We ran HSE06+D3 on H2 O1 Se1 [Pca21] (at 3 GPa) and found that its unit-cell parameter a is 4.135 Å, its b is 6.764 Å, its length of lattice vector c is 6.277 Å, its calculated density is 3.670 g cm⁻³, its average distance from each atom to its closest neighbor is 1.234 Å and its distance from selenium to the closest atom in its first coordination shell is 1.481 Å.
When CuAu-ordered copper indium sulfide [P-4m2] is calculated with HSE, the unit-cell parameter a is 3.944 Å, the length of lattice vector c is 5.517 Å, the calculated density is 4.693 g cm⁻³, the average distance from each atom to its closest neighbor is 2.374 Å, the distance from sulfur to the closest atom in its first coordination shell is 2.340 Å and the distance from S to its farthest first-shell neighbor is 2.477 Å. Experiment gives it a = 3.932, c = 5.498 Å (single crystal, single-crystal X-ray diffraction). Experiment gives CuInS2 (chalcopyrite, I-42d) a density of 4.75 g/cm³.
When Pt8Al [I4/mmm] (-1% uniaxial strain along [001]) is calculated with r²SCAN, the unit-cell parameter a is 8.358 Å, the length of lattice vector c is 3.875 Å, the calculated density is 19.48 g cm⁻³, the average distance from each atom to its closest neighbor is 2.728 Å, the distance from platinum to the closest atom in its first coordination shell is 2.710 Å and the distance from Pt to its farthest first-shell neighbor is 2.855 Å.
When Au2 Ni1 [C2/m] is calculated with GGA-PBEsol, the unit-cell parameter a is 9.361 Å, the b is 2.828 Å, the length of lattice vector c is 7.297 Å, the calculated density is 16.94 g cm⁻³, the average distance from each atom to its closest neighbor is 2.560 Å and the conventional unit-cell parameter β is 113.2 degrees.
We ran r²SCAN on Hf1 Rh5 [Cmmm] (at 4 GPa) and found that its unit-cell parameter a is 3.846 Å, its b is 11.68 Å, its length of lattice vector c is 3.849 Å, its calculated density is 13.31 g cm⁻³, its average distance from each atom to its closest neighbor is 2.693 Å and its distance from hafnium to the closest atom in its first coordination shell is 2.721 Å.
We ran r²SCAN on Ag2 Pd1 Sn1 [P21/m] and found that its unit-cell parameter a is 4.917 Å, its b is 4.747 Å, its length of lattice vector c is 6.097 Å, its calculated density is 10.29 g cm⁻³, its average distance from each atom to its closest neighbor is 2.814 Å and its conventional unit-cell parameter β is 90.52 degrees.
We ran HSE on Bi1 Hg1 Na1 Sr1 [F-43m] and found that its unit-cell parameter a is 7.924 Å, its calculated density is 6.945 g cm⁻³, its average distance from each atom to its closest neighbor is 3.431 Å, its distance from mercury to the closest atom in its first coordination shell is 3.431 Å and its distance from Hg to its farthest first-shell neighbor is 3.431 Å.
We ran r²SCAN on ZrPtGe [Pnma] (-1% biaxial strain in the (001) plane) and found that its unit-cell parameter a is 6.627 Å, its b is 3.948 Å, its length of lattice vector c is 7.758 Å, its calculated density is 11.74 g cm⁻³, its average distance from each atom to its closest neighbor is 2.613 Å and its distance from germanium to the closest atom in its first coordination shell is 2.537 Å. Experimentally, ZrPtGe (Pnma) has a = 6.658, b = 3.975, c = 7.665 Å (powder XRD, on the paper's own axes).
When Cu3 Sb1 Sn2 [P4/mmm] is calculated with r²SCAN, the unit-cell parameter a is 3.143 Å, the length of lattice vector c is 11.31 Å, the calculated density is 8.168 g cm⁻³ and the average distance from each atom to its closest neighbor is 2.910 Å.
When Hf2TaS2Se4 [P3m1] (+0.8% uniaxial strain along [0001]) is calculated with r2SCAN+rVV10, the unit-cell parameter a is 3.624 Å, the length of lattice vector c is 18.49 Å, the calculated density is 7.249 g cm⁻³, the average distance from each atom to its closest neighbor is 2.586 Å, the distance from sulfur to the closest atom in its first coordination shell is 2.511 Å and the distance from S to its farthest first-shell neighbor is 2.525 Å.
We ran r²SCAN on F6 Ti1 Y1 [Fm-3m] and found that its unit-cell parameter a is 8.283 Å, its calculated density is 2.930 g cm⁻³ and its average distance from each atom to its closest neighbor is 1.995 Å.
When Ca2RuO4 [Cmce] (at 4 GPa) is calculated with r²SCAN, the unit-cell parameter a is 12.45 Å, the b is 5.237 Å, the length of lattice vector c is 5.238 Å, the calculated density is 4.769 g cm⁻³, the average distance from each atom to its closest neighbor is 2.055 Å and the distance from oxygen to the closest atom in its first coordination shell is 1.920 Å.
When Mg3 S1 Se2 [Immm] is calculated with r²SCAN, the unit-cell parameter a is 3.797 Å, the b is 5.380 Å, the length of lattice vector c is 11.41 Å, the calculated density is 3.746 g cm⁻³ and the average distance from each atom to its closest neighbor is 2.655 Å.
We ran GGA-PBE on Ir1 Mn3 Si1 [P212121] and found that its unit-cell parameter a is 6.413 Å, its b is 6.413 Å and its length of lattice vector c is 6.462 Å.
We ran r²SCAN on ZnPo [P63mc] (+3% biaxial strain in the (0001) plane) and found that its unit-cell parameter a is 4.596 Å, its length of lattice vector c is 7.229 Å, its calculated density is 6.890 g cm⁻³, its average distance from each atom to its closest neighbor is 2.749 Å, its distance from zinc to the closest atom in its first coordination shell is 2.749 Å and its distance from Zn to its farthest first-shell neighbor is 2.791 Å. In experiments on unstrained ZnPo (sphalerite, F-43m), the density is 7.2 g/cm³.
We ran r²SCAN on Co8 In1 Zr3 [P3m1] (spins ferromagnetic) and found that its unit-cell parameter a is 4.889 Å, its length of lattice vector c is 8.082 Å, its calculated density is 8.534 g cm⁻³ and its average distance from each atom to its closest neighbor is 2.567 Å.
When Mn1 Pt7 [I4/mmm] (+1% uniaxial strain along [110]) is calculated with GGA-PBEsol, the unit-cell parameter a is 3.906 Å, the length of lattice vector c is 15.53 Å, the calculated density is 19.92 g cm⁻³, the average distance from each atom to its closest neighbor is 2.722 Å, the distance from manganese to the closest atom in its first coordination shell is 2.714 Å and the distance from Mn to its farthest first-shell neighbor is 2.778 Å.
When C16H10HgN4S4 [C2] (at 1 GPa) is calculated with HSE06+D3, the unit-cell parameter a is 22.88 Å, the b is 4.831 Å, the length of lattice vector c is 7.934 Å, the calculated density is 2.356 g cm⁻³, the average distance from each atom to its closest neighbor is 1.257 Å and the distance from sulfur to the closest atom in its first coordination shell is 1.629 Å. Experimentally, C16H10HgN4S4 (C2) has a = 23.066, b = 5.003, c = 8.022 Å (single crystal, 105 K, single-crystal diffraction, on the paper's own axes).
We ran HSE on SiO2 [P6322] and found that its unit-cell parameter a is 5.079 Å, its length of lattice vector c is 8.555 Å, its calculated density is 2.088 g cm⁻³ and its average distance from each atom to its closest neighbor is 1.605 Å. Measurements on it find a = 5.05, c = 8.26 Å (LHP tridymite, high-temperature phase, listed with 400 C). Measurements on SiO2 (hexagonal) find a density of 2650 kg/m³ (298 K).
When Ga7 Pd3 [Im-3m] is calculated with r²SCAN, the unit-cell parameter a is 8.782 Å, the calculated density is 7.916 g cm⁻³ and the average distance from each atom to its closest neighbor is 2.580 Å. Measurements on it find a = 8.76 Å (Ir3Sn7 type).
We ran r2SCAN+D3(BJ) on Ge2SSe3 [Cm] and found that its unit-cell parameter a is 11.03 Å, its b is 6.060 Å, its length of lattice vector c is 6.155 Å, its calculated density is 4.021 g cm⁻³, its average distance from each atom to its closest neighbor is 2.302 Å and its conventional unit-cell parameter β is 123.7 degrees.
When Al1 In1 Se6 Zn3 [R3] is calculated with HSE, the unit-cell parameter a is 6.973 Å, the length of lattice vector c is 19.66 Å, the calculated density is 4.885 g cm⁻³ and the average distance from each atom to its closest neighbor is 2.429 Å.
When Bi4 Hf5 [I4/m] is calculated with r²SCAN, the unit-cell parameter a is 11.06 Å, the length of lattice vector c is 3.851 Å, the calculated density is 12.18 g cm⁻³, the average distance from each atom to its closest neighbor is 3.005 Å, the distance from hafnium to the closest atom in its first coordination shell is 2.988 Å and the distance from Hf to its farthest first-shell neighbor is 3.851 Å.
We ran GGA-PBEsol on Mn4CoPdNi2 [Cmmm] (at 10 GPa) and found that its unit-cell parameter a is 4.868 Å, its b is 9.624 Å, its length of lattice vector c is 3.579 Å, its calculated density is 9.951 g cm⁻³, its average distance from each atom to its closest neighbor is 2.301 Å and its ⟨d_NN⟩ (Co site, 12-fold coordination) is 2.439 Å.
We ran r²SCAN on Al1 La3 Mn1 S7 [P63] (spins ferromagnetic) and found that its unit-cell parameter a is 10.22 Å, its length of lattice vector c is 6.118 Å, its calculated density is 4.335 g cm⁻³ and its average distance from each atom to its closest neighbor is 2.502 Å. Experiment gives Al1 La3 Mn1 S7 (P63) a = 10.224, c = 6.02 Å.
When titanium(III) oxychloride [Pmmn] (-1.5% uniaxial strain along [010]) is calculated with r2SCAN+D3(BJ), the unit-cell parameter a is 3.244 Å, the b is 3.929 Å, the length of lattice vector c is 7.489 Å, the calculated density is 3.456 g cm⁻³, the average distance from each atom to its closest neighbor is 2.113 Å and the distance from titanium to the closest atom in its first coordination shell is 1.968 Å. In the lab, TiOCl (orthorhombic layered, Pmmn) shows a = 3.789 Å (293 K, powder x-ray diffraction, on the paper's own axes). In the lab, unstrained TiOCl (orthorhombic, Pmmn) shows a density of 3.14 g/cm³.
When HfTa2WO10 [P4] (at 10 GPa) is calculated with HSE, the unit-cell parameter a is 6.651 Å, the length of lattice vector c is 3.891 Å, the calculated density is 8.529 g cm⁻³, the average distance from each atom to its closest neighbor is 1.832 Å and the ⟨d_NN⟩ (Ta site, 4-fold coordination) is 1.845 Å.
When Hf1 Pt2 S8 Sn1 [P2/m] (+1% biaxial strain in the (001) plane) is calculated with r2SCAN+rVV10, the unit-cell parameter a is 6.299 Å, the b is 3.623 Å, the length of lattice vector c is 11.08 Å, the calculated density is 6.197 g cm⁻³, the average distance from each atom to its closest neighbor is 2.475 Å and the distance from hafnium to the closest atom in its first coordination shell is 2.538 Å.
We ran GGA-PBEsol on MnS [P42/mnm] (at 5 GPa) and found that its unit-cell parameter a is 6.487 Å, its length of lattice vector c is 3.419 Å, its calculated density is 4.016 g cm⁻³, its average distance from each atom to its closest neighbor is 2.243 Å, its distance from manganese to the closest atom in its first coordination shell is 2.243 Å and its distance from Mn to its farthest first-shell neighbor is 2.243 Å. When MnS (alabandite, Fm-3m) at ambient pressure is measured, the density is 4.05 g/cm³ (calculated from X-ray cell).
When RuCrSb2 [Pmc21] (spins parallel) is calculated with GGA-PBEsol, the unit-cell parameter a is 3.873 Å, the b is 6.441 Å, the length of lattice vector c is 5.897 Å, the calculated density is 8.952 g cm⁻³ and the average distance from each atom to its closest neighbor is 2.603 Å.
We ran r²SCAN on Au1 Cu1 Ni1 Sn2 [P3m1] and found that its unit-cell parameter a is 4.334 Å, its length of lattice vector c is 5.407 Å, its calculated density is 10.51 g cm⁻³ and its average distance from each atom to its closest neighbor is 2.631 Å.
We ran HSE on O6 Pb1 Sn1 Ti2 [Fm-3m] and found that its unit-cell parameter a is 7.828 Å, its calculated density is 7.168 g cm⁻³, its average distance from each atom to its closest neighbor is 2.119 Å, its distance from oxygen to the closest atom in its first coordination shell is 1.957 Å and its distance from O to its farthest first-shell neighbor is 1.957 Å.